Calculated properties

[r2SCAN] Ca2Al2O5 in Ima2: average QTAIM atomic volume of Ca = 11.1 Å^3, average QTAIM atomic volume of Al = 3.4 Å^3, average QTAIM atomic volume of O = 14.5 Å^3
[r2SCAN] YMnRh2 in Fm-3m: net magnetization = 0.81 T, spin polarization ratio at the Fermi level = 15 %
[r2SCAN+rVV10] C34H28N6O2 in P-1: per-atom electron population of the occupied C(2p) states = 2.8, occupied C 2p band center relative to the valence band maximum = -4.83 eV, per-atom electron population of the occupied H(1s) states = 0.7, occupied H 1s band center relative to the valence band maximum = -5.56 eV, per-atom electron population of the occupied O(2p) states = 4.3, occupied O 2p band center relative to the valence band maximum = -4.58 eV
[r2SCAN+U] SrCuSi4O10 in P4/ncc: volume = 13.3 Å³/atom [measured: volume 13.24 Å³/atom (298 K, diffraction)]
[r2SCAN] BaSr12Ca5 in C2/m: volume = 53.4 Å³/atom
[r2SCAN+U] CaMgMnO4F in C2/c: m*_h,b = 3.8 mₑ, hole effective mass at 12° from the c axis = 4.6 mₑ, hole effective mass m_h* at 12° from the (100) normal = 11 mₑ
[r2SCAN] Ni3CoSe2S2 in Cmm2: per-atom electron population of the occupied Ni(3d) states = 8.7, E_F-referenced center of mass of the occupied Ni 3d partial DOS = -2.15 eV, per-atom electron population of the occupied Co(3d) states = 7.7, E_F-referenced center of mass of the occupied Co 3d partial DOS = -2.94 eV, per-atom electron population of the occupied Se(4p) states = 4.5, E_F-referenced center of mass of the occupied Se 4p partial DOS = -4.15 eV
[r2SCAN+rVV10] Bi2Te in I41/amd: ε_2^inter(0.5 eV) = 103, ε_2^inter(0.75 eV) = 44, ε_2^inter(1 eV) = 27, ε_2^inter(1.25 eV) = 23, ε_2^inter(1.5 eV) = 26, ε_2^inter(2 eV) = 20
[r2SCAN+rVV10] Ca12Bi4N3Se in Im-3m: computed SOC-corrected band gap = 0.00 eV
[r2SCAN] Ca5ZnO6 in C2/m: linear pressure coefficient of E_g = 61.9 meV/GPa, computed volumetric deformation potential of the energy gap = -7.67 eV, computed hydrostatic deformation potential of the lowest direct gap (dE/d ln V) = -7.71 eV, B = 124 GPa
[r2SCAN] Pd5Cu2Te in I4/mmm: plasma energy ħω_p = 2.74 eV, RMS Fermi velocity = 3.48 ×10⁵ m/s, resistivity–mean free path product (ρλ) = 26.0 ×10⁻¹⁶ Ω m², ħω_p,min = 2.68 eV, maximum plasma energy ħω_p = 2.85 eV, resistivity scaling figure of merit ρλ for the best axis = 24.7 ×10⁻¹⁶ Ω m²
[r2SCAN+rVV10] C20H16Br2CuN8S2 in P-1: Bader partial charge averaged over Cu sites = 0.96 e, Bader partial charge averaged over C sites = 0.22 e, Bader partial charge averaged over N sites = -0.79 e, Bader partial charge averaged over H sites = 0.08 e, Bader partial charge averaged over S sites = 0.42 e, Bader partial charge averaged over Br sites = -0.56 e
[r2SCAN] SrSn(SO4)2 in P-3, 119Sn Mössbauer spectrum: chemical isomer shift of tin relative to SnO2 or CaSnO3 = 4.64 mm/s, Sn quadrupole splitting = 0.32 mm/s, EFG V_zz (Sn) = -3.89 ×10²¹ V/m², asymmetry parameter of the electric field gradient at Sn = 0.00
[r2SCAN+rVV10] Na2MgPuCl8 in P2/m: enthalpy of formation = -2.13 eV/atom
[r2SCAN] Y2Rh in Pnma: position of the reflectivity dip = 610 nm, reflectivity at the dip wavelength = 46 %
[r2SCAN] Ta6Rh5Pt in Immm: elastic stiffness C11 = 323 GPa, elastic stiffness C12 = 185 GPa, elastic stiffness C13 = 256 GPa, elastic stiffness C22 = 434 GPa, elastic stiffness C23 = 183 GPa, elastic stiffness C33 = 324 GPa
[r2SCAN shifted to the HSE06 gap] Li6Ge2O7 in P21/c: threshold energy for direct absorption of 1 per micrometer = 5.99 eV, computed optical absorption onset relative to E_g = 0.08 eV, threshold energy for direct absorption of 10 per micrometer = 6.53 eV, α_dir(589 nm) = 0.00 per μm, theoretical maximum power conversion efficiency of a 0.5 μm thick solar cell from direct absorption = 0.0 %
[r2SCAN] Y3Zn3Sn2 in Cmcm: Fermi-level density of states = 0.43 per eV per atom
[r2SCAN+U] Na2MnU2(C2O4)6·4H2O in P-1: per-atom electron population of the occupied H(1s) states = 0.4, occupied H 1s band center relative to the valence band maximum = -8.17 eV, per-atom electron population of the occupied C(2p) states = 1.9, occupied C 2p band center relative to the valence band maximum = -7.48 eV, per-atom electron population of the occupied O(2p) states = 4.7, occupied O 2p band center relative to the valence band maximum = -4.51 eV
[r2SCAN] La8GaAl2 in C2/m: volume = 31.4 Å³/atom
[r2SCAN] YTaPd6 in P4/mmm: average QTAIM atomic volume of Y = 13.1 Å^3, average QTAIM atomic volume of Ta = 13.1 Å^3, average QTAIM atomic volume of Pd = 17.1 Å^3
[r2SCAN+rVV10] RbEuAsS3 in P21/c: elastic stiffness C46 = -0.7 GPa
[r2SCAN+rVV10] Cs2KTl3Br6 in C2/m: computed E_g^dir = 3.72 eV, computed SOC-corrected band gap = 3.34 eV
[r2SCAN+U] MgMnF4 in P21/c: hole effective mass at 2° from the c axis = 15 mₑ